Within rev-vdW-DF2, PbTa₂O₂F₈ in P1̄ (remark: doubtful) is found to have a direction-averaged hole mass m_h (harmonic mean) of 2.464 m_0.

the lithium magnesium chloride Li₂MgCl₄ in Cmmm was studied in GGA-PBEsol (remark: doubtful), where its direction-averaged hole mass m_h (harmonic mean) equals 1.461 m_0.

Within r2SCAN+D3(BJ), ZrS3 in P21/m (-1.5% uniaxial strain along [001]) (remark: doubtful) is found to have a direction-averaged hole mass m_h (harmonic mean) of 1.450 m_0. Measurements on unstrained ZrS3 (P21/m) find a hole mass of 0.87 m_e (along b, nano-ARPES).

CsAs4N3O6 in P6/mmm (+3.6% shear strain between [1-100] and [11-20]) was studied in GGA-PBEsol (remark: doubtful), where its direction-averaged hole mass m_h (harmonic mean) equals 2.433 m_0.

CaGeTe₂ in P4/mmm was studied in r²SCAN, where its direction-averaged hole mass m_h (harmonic mean) equals 0.085 m_0.

double perovskite LiLa₂TaO₆ (external pressure of 6 GPa) was studied in HSE (remark: doubtful), where its direction-averaged hole mass m_h (harmonic mean) equals 1.419 m_0.

Cs₂NaScCl₆ double perovskite in Fm3̄m (lattice fixed to that of Cs₂NaTbCl₆) was studied in PBEsol+U+D3(BJ) (remark: doubtful), where its direction-averaged hole mass m_h (harmonic mean) equals 1.757 m_0.

Within r²SCAN, the potassium aluminum selenide KAlSe₂ in I4̄2d is found to have a direction-averaged hole mass m_h (harmonic mean) of 0.790 m_0.

C₃₄H₅₄Se₂ in P1̄ was studied in LDA, where its direction-averaged hole mass m_h (harmonic mean) equals 3.345 m_0.

Al4S4BrClI2 in P1 was studied in vdW-DF2 (remark: doubtful), where its direction-averaged hole mass m_h (harmonic mean) equals 0.813 m_0.

Within r²SCAN, orthorhombic MgSiN2 in Pna21 (at 4 GPa) is found to have a direction-averaged hole mass m_h (harmonic mean) of 1.403 m_0 and a median optical transition energy E_med of 10.05 eV.

Within AM05, the rubidium barium lead telluride Rb₂BaPb₂Te₄ in C2/m is found to have a direction-averaged hole mass m_h (harmonic mean) of 0.999 m_0.

Within EV93, LiBSe₂ in I4̄2d is found to have a direction-averaged hole mass m_h (harmonic mean) of 0.414 m_0.

Within HLE16, H₃CdSBr₃ in P1 (lattice fixed to that of H₃CdSI₃) (remark: doubtful) is found to have a direction-averaged hole mass m_h (harmonic mean) of 5.177 m_0.

Within rVV10, C₁₆H₁₀CdN₄O₂ in P1̄ is found to have a direction-averaged hole mass m_h (harmonic mean) of 2.473 m_0, a G_VRH of 7.38 GPa, a modulus of elasticity (Hill average) of 19.65 GPa and a Poisson's ratio (Hill) of 0.332.

C₅H₇I₂N₅ in Pnma was studied in r2SCAN+D3(BJ), where its direction-averaged hole mass m_h (harmonic mean) equals 3.421 m_0.

Within MS2, AuAlSiSe₄ in I4̄ is found to have a direction-averaged hole mass m_h (harmonic mean) of 1.062 m_0.

Within HISS, C₁₃H₁₆Ru in P2₁2₁2₁ (external pressure of 8 GPa) (remark: doubtful) is found to have a direction-averaged hole mass m_h (harmonic mean) of 4.240 m_0.

Within r2SCAN+D3(BJ), C₁₀H₄N₂S₂ in P1̄ is found to have a direction-averaged hole mass m_h (harmonic mean) of 1.804 m_0.

N in C2/c (at 4 GPa) was studied in rev-vdW-DF2, where its direction-averaged hole mass m_h (harmonic mean) equals 3.277 m_0.

paraelectric thiourea (CH₄N₂S) (external pressure of 2 GPa) was studied in HSE06+D3 (remark: doubtful), where its direction-averaged hole mass m_h (harmonic mean) equals 1.056 m_0.

C₅FeO₅ in C2/c (external pressure of 1.5 GPa) was studied in r2SCAN+rVV10 (remark: doubtful), where its direction-averaged hole mass m_h (harmonic mean) equals 5.360 m_0.

the potassium lanthanum tin oxide KLaSn₂O₆ in I4̄2m (+2% isotropic strain within the (001) plane) was studied in GGA-PBEsol (remark: doubtful), where its direction-averaged hole mass m_h (harmonic mean) equals 1.352 m_0.

Within r2SCAN+D3(BJ), C₇H₇NO₂Se₄ in P2₁/c (lattice fixed to that of C₇H₇NO₂S₄) is found to have a direction-averaged hole mass m_h (harmonic mean) of 2.543 m_0.